Calculated properties

Compound  Symmetry  System  Functional  Remark  Result  measured
HfNbCrN3  P3m1  -1% uniaxial strain along [0001]  DFT-PBEsol  -  lattice parameter along the a axis 3.102 Å; lattice parameter c 7.246 Å; theoretical density 10.05 g/cc; nearest-neighbor distance averaged over all atoms 2.134 Å; shortest bond length from N to its first coordination sphere 2.051 Å; longest N bond length in the first coordination shell 2.211 Å  -
InSc₂YN₄  P2/m, monoclinic  +1.2% (001) biaxial strain  DFT (LDA)  -  theoretical band gap Eg 0.70 eV  -
Cu2ZnTiS4  I-42m  -  vdW-DF-cx  -  GH 17.02 GPa; E_VRH 47.94 GPa; c11 106.2 GPa; c12 85.48 GPa; c13 76.68 GPa  -
IrO2  Pa-3  -  revPBE  -  Voigt-Reuss-Hill Poisson ratio ν_VRH 0.290; aggregate compressional wave velocity VP 6.233 km s⁻¹; polycrystalline shear wave velocity 3.388 km s⁻¹; ΘD (elastic) 521.5 K  -
SnNiCu₂  Pm, monoclinic  under uniaxial strain of +1% in the [100] direction  DFT-PBEsol  -  lattice parameter along the a axis 4.721 Å; b 4.257 Å; lattice parameter c 5.306 Å; theoretical density 9.485 g/cc; nearest-neighbor distance averaged over all atoms 2.580 Å; shortest bond length from Cu to its first coordination sphere 2.542 Å  -
CLLC (Cs₂LiLaCl₆)  P4/mmm, tetragonal  -2% (001) biaxial strain  r2SCAN0  -  theoretical direct gap Eg,dir 5.989 eV  -
ZnMg₃O₄  Cmmm, orthorhombic  +1.2% (001) biaxial strain  DFT-PBEsol  -  theoretical direct gap Eg,dir 3.234 eV  -
ZnSiSb₂  P4/mmm, tetragonal  with the lattice vectors of ZnSiBi₂  PBE+SOC  doubtful  Fermi velocity averaged over the Fermi surface 8.544 10⁵ m/s  -
NbTl₃Se₄  I4̄3m, cubic  +1% (110) biaxial strain  SevenNet-0 (machine-learned potential)  -  average volume per atom 32.5 Å³/atom  -
Hf₂CSi  R3̄m, rhombohedral  -  DFT-PBE  without LO-TO splitting  highest-frequency Γ mode without LO–TO splitting 567 cm^-1  -
NiFeB₂  Amm2, orthorhombic  -1% (001) biaxial strain  DFT-PBEsol  -  longest Fe bond length in the first coordination shell 2.108 Å; strain perpendicular to the (001) plane 0.793 %  -
Sc₃YLu₂O₉  P3m1, trigonal  (0001) in-plane biaxial strain of +3%, no out-of-plane cell relaxation  DFT-r2SCAN  -  me* 1.44 mₑ  -
BiAg₃  Pmm2, orthorhombic  with the lattice vectors of Ag₃Sb  rSCAN  -  DOS within ~0.2 eV of EF 0.269 states/eV per atom; Fermi velocity averaged over the Fermi surface 10.39 10⁵ m/s  -
GaInLa  P6̄m2, hexagonal  +1.5% (101̄0) biaxial strain  PET-OMat-S (machine-learned potential)  -  strain energy 3.699 meV atom⁻¹; average in-plane normal stress (+ tensile, − compressive) 1.432 GPa  -
Pb₂CGe  P3m1, trigonal  -  PBE+D3(BJ)  -  lowest optical phonon frequency at Γ (imaginary shown as negative) 25.98 cm^-1  -
SiGe  I-4m2  -1.6% biaxial strain in the (001) plane  PET-OMAD-S (machine-learned potential)  without LO-TO splitting  highest-frequency Γ mode without LO–TO splitting 476 cm^-1  Si0.5Ge0.5 (diamond-type random alloy, Fd-3m): highest zone-centre phonon 490 cm⁻¹ (film, 300 K, Raman scattering)